DFT results

crystal & space group & system & measured & method & remark & result \\
\hline
Ca3GeP & Pm-3m & - & - & PET-OMat-S (machine-learned potential) & - & energy of formation -0.60 eV per atom \\
GePt₂Si & P4/mmm & - & - & r²SCAN & doubtful: the cell is unstable against strain in DFT & elastic constant C11 184.8 GPa; elastic constant C12 149.4 GPa; elastic constant C13 123.0 GPa; elastic constant C33 134.9 GPa; elastic constant C44 -41.57 GPa \\
calcium fluoride & Fm-3m & - & shear modulus 42.4 GPa (fluorite, 298 K), Young's modulus 96.5 GPa (single crystal), C11 164.4 GPa (cubic, single crystal, 298 K), C12 43.98 GPa (single crystal, 298 K), C44 33.9 GPa (fluorite, single crystal, 298 K), Poisson's ratio 0.28 (single crystal, typical value) & PBEsol & - & shear modulus (Hill average) 42.11 GPa; Young's modulus (Hill average) 108.9 GPa; elastic constant C11 166.5 GPa; elastic constant C12 48.26 GPa; elastic constant C44 33.47 GPa; Poisson's ratio (Hill average) 0.293 \\
O3-NaO₂Rh & - & - & - & PET-OMAD-S (machine-learned potential) & - & elastic constant C44 58.00 GPa; Poisson's ratio (Hill average) 0.272; longitudinal speed of sound in a polycrystal 5.918 km/s; transverse speed of sound in a polycrystal 3.313 km/s; elastic Debye temperature 497.5 K \\
AlGaN₂ & P4/mmm & at a pressure of 10 GPa & - & LDA & - & volume 8.4 Å³ per atom \\
rhombohedral germanium telluride & - & under biaxial strain of -2.4% in the (0001) plane & - & PET-OMAD-S (machine-learned potential) & - & energy relative to the unstrained cell 6.995 meV/atom; mean in-plane stress, positive in tension -1.822 GPa \\
rock-salt sodium fluoride & Fm-3m & [110] axis strained uniaxially by -2% & - & PET-OMat-S+D3(BJ) (machine-learned potential) & - & energy relative to the unstrained cell 1.235 meV/atom; uniaxial stress, positive in tension -1.622 GPa \\
NaCl-type tin arsenide & - & at a pressure of 1.5 GPa & - & WC & - & calculated band gap 0.00 eV \\
β-AgLi & Pm-3m & - & - & PBEsol & - & density of states within about 0.2 eV of the Fermi level 0.298 states/eV per atom; mean Fermi velocity 10.11 10⁵ m/s; shear modulus (Hill average) 14.06 GPa; Young's modulus (Hill average) 38.63 GPa; elastic constant C11 54.26 GPa; elastic constant C12 49.34 GPa \\
epsilon-titanium hydride & - & - & TiH2 (Fm-3m): band gap 0 eV (metallic, no gap) & LDA & - & calculated band gap 0.00 eV \\
niobium monoxide & Pm-3m & at a pressure of 6 GPa & NbO (Pm-3m) at ambient pressure: volume 12.44 Å³/atom (diffraction) & PET-OMAD-S (machine-learned potential) & - & volume 12.0 Å³ per atom \\
C₂HfSi & P3m1 & - & - & PBEsol & - & elastic constant C13 131.5 GPa; elastic constant C33 240.2 GPa; elastic constant C44 45.29 GPa; Poisson's ratio (Hill average) 0.336; longitudinal speed of sound in a polycrystal 5.888 km/s; transverse speed of sound in a polycrystal 2.928 km/s \\